Calculated properties

Compound; Space group; Theory; Result; experimental value
Pb2Pd(SeO3)2Cl2; P21/c; DFT-HSE06; "computed smallest valence-to-conduction band separation at the same k-point 3.26 eV; computed band gap in the presence of spin-orbit coupling 2.96 eV; computed SOC-corrected minimum direct gap 3.21 eV"; band gap = 1.96 eV (powder, diffuse reflectance absorption edge)
Sc6Mg5Sb; Cmmm; DFT-r2SCAN; electronic density of states at the Fermi level N(EF) 0.77 per eV per atom; -
MgSiAsP; I212121; DFT-r2SCAN; "electron effective mass along a 0.34 m_e; me* along b 0.35 m_e; conduction-band effective mass along c 0.39 m_e"; -
Hf3RhSi3; Cmcm; DFT-r2SCAN; "44 component of the elastic stiffness tensor in Voigt notation 105 GPa; 55 component of the elastic stiffness tensor in Voigt notation 140 GPa; 66 component of the elastic stiffness tensor in Voigt notation 109 GPa"; -
NaSrFe2Cl8; C2/m; r2SCAN+U+rVV10; computed energy gap Eg in the insulating spin channel 5.24 eV; -
Cs2SiTe4; C2/m; DFT-HSE06; "computed smallest valence-to-conduction band separation at the same k-point 2.05 eV; computed band gap in the presence of spin-orbit coupling 1.88 eV; computed SOC-corrected minimum direct gap 1.99 eV"; -
K3UO2F5; I41/a; DFT-r2SCAN; "K 3p orbital occupancy per atom 6.0; K 3p-band center vs. VBM (occupied states) -10.44 eV; U 6d orbital occupancy per atom 1.6; U 6d-band center vs. VBM (occupied states) -2.92 eV; U 5f orbital occupancy per atom 2.5; U 5f-band center vs. VBM (occupied states) -1.48 eV"; -
Y2Pt7Al12; P-6; DFT-r2SCAN; "partial DOS of Y 4d states at EF per eV and Y atom 0.38; partial DOS of Pt 5d states at EF per eV and Pt atom 0.11; partial DOS of Al 3p states at EF per eV and Al atom 0.15"; -
Tb8CoGa3; P63mc; DFT-r2SCAN; "11 component of the elastic stiffness tensor in Voigt notation 96.4 GPa; 12 component of the elastic stiffness tensor in Voigt notation 49.2 GPa; 13 component of the elastic stiffness tensor in Voigt notation 40.5 GPa; 33 component of the elastic stiffness tensor in Voigt notation 69.2 GPa; 44 component of the elastic stiffness tensor in Voigt notation 43.5 GPa"; -
Ti2NbGa4; I4/mmm; DFT-r2SCAN; "absolute value of the nuclear quadrupole coupling constant of niobium 61.7 MHz; position of the highest-frequency peak in the niobium NQR spectrum 10.3 MHz; gallium electric field gradient (Vzz) -6.96 ×10²¹ V/m²; electric field gradient asymmetry η at the gallium nucleus 0.63; absolute value of the nuclear quadrupole coupling constant of gallium 28.8 MHz; position of the highest-frequency peak in the gallium NQR spectrum 15.3 MHz"; -
Sr2RhAgC; P4/mmm; DFT-r2SCAN; "color coordinate L* 75; a* (CIELAB colour) 1; b* value 4; CIELAB chroma C* 4"; -
CsRbTiTe3; C2/m; r2SCAN+rVV10; energy separation between the two highest valence bands 0.09 eV; -